Computed values

When AlN in F-43m (-1.5% biaxial strain in the (001) plane) is calculated with DSH, the calculated band gap is 5.34 eV. Measurements on unstrained AlN (zincblende, F-43m) find a band gap of 5.4 eV (298 K).

When Zr<sub>2</sub>NiAg in Fm-3m is calculated with r2SCAN meta-GGA, the formation energy is -0.06 eV per atom.

We ran HSE06 hybrid DFT on Pt2AuIn in P4/mmm and found that its lowest optical phonon at the zone centre (negative if imaginary) is 89.31 cm⁻¹.

When CsGaGeSeS<sub>3</sub> in P1 is calculated with PET-OMat-S+D3(BJ) (machine-learned potential) (remark: without LO-TO splitting), the highest zone-center phonon frequency is 369 cm⁻¹.

When HfTaPt<sub>10</sub> in C2/m (under biaxial strain of -2% in the (001) plane) is calculated with r2SCAN meta-GGA, the volume is 15.5 Å³ per atom.

When Ga<sub>2</sub>Al<sub>3</sub>P<sub>4</sub>As in Imm2 (under biaxial strain of +2.4% in the (010) plane) is calculated with r2SCAN+D4, the volume is 21.4 Å³ per atom.

When tetragonal LiYO<sub>2</sub> is calculated with r2SCAN meta-GGA (remark: doubtful), the hole mass (harmonic mean over directions) is 0.943 m_e.

When InTe in Fm-3m (shear strain of +1.5% between the [001] and [110] directions) is calculated with DFT (PBEsol) (remark: without LO-TO splitting), the highest zone-center phonon frequency is 90 cm⁻¹.

When Ta<sub>2</sub>Pd in I4/mcm is calculated with HSE06 hybrid DFT, the density of states within about 0.2 eV of the Fermi level is 0.696 states/eV per atom.

We ran r2SCAN+SOC on Hf<sub>2</sub>AlSi<sub>2</sub> in Immm and found that its volume is 16.6 Å³ per atom.

When MgLa2HfO6 in R-3 is calculated with DD-r2SCANH, the calculated smallest direct gap is 7.294 eV.

When HfAg<sub>2</sub> in P4/nmm is calculated with HISS, the volume is 19.3 Å³ per atom.

When scheelite-type BaWO4 in I41/a (+3.6% shear strain between [110] and [001]) is calculated with r2SCAN meta-GGA (remark: without LO-TO splitting), the highest zone-center phonon frequency is 938 cm⁻¹. Measurements on unstrained BaWO4 (scheelite, I41/a) find a highest zone-centre phonon of 926 cm⁻¹ (single crystal, 300 K, Raman scattering).

When TaP in I4<sub>1</sub>md is calculated with DFT (PBEsol), the volume is 15.4 Å³ per atom.

When In<sub>2</sub>O<sub>3</sub> in Pbcn (under biaxial strain of -3% in the (010) plane) is calculated with HSE06 hybrid DFT, the calculated smallest direct gap is 2.665 eV, the energy relative to the unstrained cell is 22.63 meV/atom and the mean in-plane stress, positive in tension is -10.22 GPa. When unstrained In2O3 (cubic, Ia-3) is measured, the band gap is 2.8 eV (direct).

When W<sub>2</sub>RhC in P6<sub>3</sub>/mmc is calculated with DFT (PBEsol), the density of states within about 0.2 eV of the Fermi level is 0.587 states/eV per atom, the shear modulus (Hill average) is 133.2 GPa, the Young's modulus (Hill average) is 349.8 GPa, the elastic constant C11 is 478.1 GPa, the elastic constant C12 is 183.8 GPa and the elastic constant C13 is 242.9 GPa.